Compound & Symmetry & Case & Method & Remark & Highest phonon wavenumber at q = 0 (without LO–TO splitting) [cm^-1] & lab value \\
\hline
ordered Zr0.5Ti0.5O2 & P-4m2, no. 115 & - & PET-MAD-S 1.6 (machine-learned potential) & without LO-TO splitting & 682 & Zr0.5Ti0.5O2 (alloy, Pbcn): highest zone-centre phonon 799 cm⁻¹ (Raman spectroscopy) \\
wurtzite ZnS & P63mc & - & DFT-r2SCAN & without LO-TO splitting & 342 & ZnS (F-43m): highest zone-centre phonon 277.5 cm⁻¹ (16 K, Raman scattering) \\
SnGeO4 & Cmmm & +2.4% uniaxial strain along [010], other dimensions held & rigid-ion Morse (force field) & without LO-TO splitting & 885 & - \\
AlB4P5 & R3m, no. 160 & - & PET-MAD-S 1.6 (machine-learned potential) & without LO-TO splitting & 785 & - \\
B2 AlRu & - & on the lattice of TiRu & DFT-PBEsol & without LO-TO splitting & 281 & - \\
BN & P63/mmc, no. 194 & +1% biaxial strain in the (0001) plane & vdW-DF-cx & without LO-TO splitting & 1294 & unstrained BN (hexagonal, AA' stacking, P63/mmc): highest zone-centre phonon 1367 cm⁻¹ (infrared spectroscopy) \\
CoZnO2 & P3m1 & - & rigid-ion Morse (force field) & without LO-TO splitting & 652 & - \\
NiAs-type RhBi & P63/mmc & - & PET-OMat-S (machine-learned potential) & without LO-TO splitting & 179 & - \\
TiTa & Cmmm, no. 65 & -1.6% uniaxial strain along [100] & PET-OMAD-S (machine-learned potential) & without LO-TO splitting & 182 & - \\
InAlO3 & P63/mmc & - & DFT-PBEsol & without LO-TO splitting & 760 & - \\
Ga5AlP2As4 & R3, no. 146 & - & PET-OMAD-S+D3(BJ) (machine-learned potential) & without LO-TO splitting & 412 & - \\
CSn2N4 & Pm & - & PET-OMat-S (machine-learned potential) & without LO-TO splitting & 1264 & - \\
GaAl2P2As & Imm2 & - & CHGNet 0.3.0+D3(BJ) (machine-learned potential) & without LO-TO splitting & 364 & - \\
GaB2AsSb2 & P3m1 & - & PET-OMat-S (machine-learned potential) & without LO-TO splitting & 608 & - \\
Ba2LaSbO6 & R-3, no. 148 & +1% biaxial strain in the (0001) plane & DFT-PBE & without LO-TO splitting & 659 & - \\
LuTaO4 & P21/c, no. 14 & - & SevenNet-0 (machine-learned potential) & without LO-TO splitting & 828 & - \\